Within r2SCAN meta-GGA, Yb4AgPt3Sb4 (space group P-43m) is found to have a highest zone-centre vibration of the computed cell of 152.1 cm⁻¹ and an energy of mixing from YbPtSb and YbAgSb in the F-43m structure of -6.314 meV/atom.

rhombohedral VPbO2 (space group R-3m, no. 166) (uniaxial strain ∥ [11-20]: +1%) was studied in r2SCAN meta-GGA (remark: doubtful: the cells may be in different spin or electronic states, so their differences needn't come from the stated change; without LO-TO splitting), where its top optical phonon equals 539 cm⁻¹.

Within rVV10, rhombohedral Sc2N (space group R-3m, no. 166) is found to have a density of states within about 0.2 eV of the Fermi level of 0.702 states/eV per atom and a mean Fermi velocity of 2.820 10⁵ m/s.

Cd2HgZnSe3S (space group Pmm2) was studied in BEEF-vdW, where its energy of formation equals -0.51 eV per atom.

tetragonal RhAl7 (space group P4/mmm, no. 123) was studied in PET-OMAD-S (machine-learned potential), where its lowest optical phonon at the zone centre (negative if imaginary) equals -28.22 cm⁻¹.

orthorhombic CdYAl4 (space group Immm, no. 71) was studied in LDA (VWN), where its computed band gap equals 0.00 eV.

orthorhombic Zn5S2Te3 (space group Imm2, no. 44) was studied in PET-MAD-S 1.6 (machine-learned potential), where its volume equals 24.6 Å³ per atom.

Within GGA-PBEsol, cubic InGe (space group Fd-3m, no. 227) is found to have a volume of 22.0 Å³ per atom.

cubic TaNb (space group Fd-3m, no. 227) was studied in DFT-LDA (remark: without LO-TO splitting), where its top optical phonon equals 212 cm⁻¹.

monoclinic La8Se11S (space group Pm, no. 6) was studied in DFT-LDA (remark: doubtful: it includes the strain energy of another functional's geometry), where its energy of mixing from La2S3 and La2Se3 in the Pnma structure equals 1.783 meV/atom.

Within GGA-PBEsol, trigonal RbMgInCl6 (space group P312, no. 149) (cell parameters taken from RbMgBiCl6) is found to have a static permittivity of 6.6.

Within SevenNet-0 (machine-learned potential), monoclinic Sr3Ca3Co2CuAl3 (space group Cm, no. 8) is found to have a volume of 30.1 Å³ per atom.

Within r2SCAN meta-GGA, trigonal NiRu2Al3 (space group P-3m1, no. 164) is found to have a resistivity from phonons at 300 K (in the basal plane) of 3.446 μΩ cm, a resistivity from phonons at 300 K (along c) of 3.901 μΩ cm, an electron-phonon coupling constant λ of 0.092 and an electrons' mean free path at 300 K of 41.94 nm.

Within GGA-PBEsol, monoclinic AuAs (space group P2_1/m, no. 11) is found to have a transverse speed of sound in a polycrystal of 1.496 km/s and an elastic Debye temperature of 190.4 K.

Within DFT-LDA, tetragonal SrCuSF (space group P4/nmm, no. 129) is found to have a computed band gap of 1.74 eV. In the lab, SrCuSF (P4/nmm) shows a band gap of 3.1 eV.

Within CAM-B3LYP+SOC, rhombohedral Y2Sc2AlN5 (space group R3m, no. 160) (+2% axial strain along [1-100] at fixed cross-section) is found to have a computed band gap of 3.96 eV.

Within r2SCAN meta-GGA, monoclinic Mg2SnPb3As4 (space group Pm, no. 6) is found to have a density of states within about 0.4 eV of the Fermi level of 0.202 states/eV per atom, a shear modulus (Hill average) of 18.84 GPa, a Young's modulus (Hill average) of 48.05 GPa, a highest zone-centre vibration of the computed cell of 201.7 cm⁻¹, an energy of mixing from MgSn2As2 and MgPb2As2 in the R-3m structure of 2.414 meV/atom and a Poisson's ratio (Hill average) of 0.275.

Within r2SCAN meta-GGA, CuPt-ordered InAlP2 (space group R3m) (-3% biaxial strain in the (0001) plane) is found to have a volume of 22.0 Å³ per atom.

Within r2SCAN+D3(BJ), monoclinic BiIn2ScTe6 (space group Cm, no. 8) is found to have a mean electron mass of 0.27 electron masses.

monoclinic LaAs2P (space group Pm, no. 6) was studied in MS2, where its computed band gap equals 0.00 eV.

Within SCC-DFTB (tight binding), 2H-metallic silver (under +2.25% shear between [0001] and [11-20]) is found to have a density of states within about 0.2 eV of the Fermi level of 0.344 states/eV per atom, a mean Fermi velocity of 11.39 10⁵ m/s, an energy relative to the unstrained cell of 0.115 meV/atom and a shear stress of 0.224 GPa.

Ir5Ni (space group P4/mmm) (+1% biaxial strain in the (110) plane) was studied in BEEF-vdW, where its volume equals 14.2 Å³ per atom.

tetragonal samarium oxide bromide (space group P4/nmm, no. 129) was studied in HSE06 hybrid DFT (remark: doubtful: it relaxed to a cell whose proportions differ from the given one's by over 8%), where its largest spin moment on one atom equals 4.888 μB.

W2SnS3Se3 (space group Cm) (+1.6% biaxial strain in the (001) plane) was studied in PET-OMat-S+D3(BJ) (machine-learned potential), where its energy relative to the unstrained cell equals 4.465 meV/atom and its mean in-plane stress, positive in tension equals 2.120 GPa.

Within GGA-PBEsol, Heusler Co2MnSb is found to have a net moment of 1.47 μB per atom.

orthorhombic Al4NAs3 (space group Amm2, no. 38) was studied in SevenNet-l3i5 (machine-learned potential), where its volume equals 19.5 Å³ per atom.

hexagonal Mo2RhC (space group P6_3/mmc, no. 194) was studied in MACE-MPA-0 (machine-learned potential), where its bulk modulus equals 205 GPa.

Na (space group Im-3m) was studied in HSE06 hybrid DFT, where its volume equals 37.6 Å³ per atom. Experimentally, Na (Im-3m) has a volume of 39.49 Å³/atom (293 K, diffraction).

trigonal barium silicide (uniaxial strain ∥ [0001]: -1.2%) was studied in r2SCAN meta-GGA, where its lowest optical phonon at the zone centre (negative if imaginary) equals 141.7 cm⁻¹.

triclinic SnHfSiGeO7 (space group P1, no. 1) (uniaxial strain ∥ [001]: -1.2%) was studied in sX-LDA, where its computed smallest direct gap equals 3.850 eV.

Within r2SCAN meta-GGA, VFeSb (space group P63/mmc) (+3% uniaxial strain along [1-100]) (remark: doubtful: the cells may differ in a second way, such as a distortion that only some of them made, so their differences needn't come from the stated change) is found to have an energy relative to the unstrained cell of -25.83 meV/atom and a uniaxial stress, positive in tension of -0.079 GPa.

Within HISS, orthorhombic Ca2Au (space group Cmce, no. 64) (uniaxial strain ∥ [100]: -1%) is found to have a volume of 35.0 Å³ per atom.